orthorhombic GaN6Sc2Y3 (Pmm2, orthorhombic), keeping the Y3Sc2InN6 lattice by DFT-HSE06 -> calculated band gap 1.4 eV
cubic SbTa (P213, cubic) by PET-OMat-S (machine-learned potential) -> longitudinal speed of sound in a polycrystal 4.068 km/s, transverse speed of sound in a polycrystal 2.020 km/s, elastic Debye temperature 247.8 K
orthorhombic Gd2NiO5Pb (Immm, orthorhombic) by PBEsol+DMFT (remark: 4f levels left out) -> calculated band gap 1.1 eV
tetragonal NiTa3W2 (P4/mmm, tetragonal) by DFT-HSE06 -> density of states within about 0.2 eV of the Fermi level 0.693 states/eV per atom
monoclinic Hg4S2SeSn4Te5 (P2/m, monoclinic) by PET-OMat-S (machine-learned potential) -> formation energy -0.1 eV per atom
orthorhombic Pb3Se2Te2Zn (Pmm2, orthorhombic) by PET-OMAD-S (machine-learned potential) (remark: without LO-TO splitting) -> highest zone-center phonon 187 cm⁻¹
monoclinic CCl3F3Si (C2/m, monoclinic), pressure: 1 GPa by rVV10 -> volume 19 Å³ per atom; vs expt.: CCl3F3Si (C2/m) at ambient pressure: volume 21.24 Å³/atom (diffraction)
cubic Cu4MgY (F-43m, cubic) by DFT (LDA) -> density of states within about 0.2 eV of the Fermi level 0.454 states/eV per atom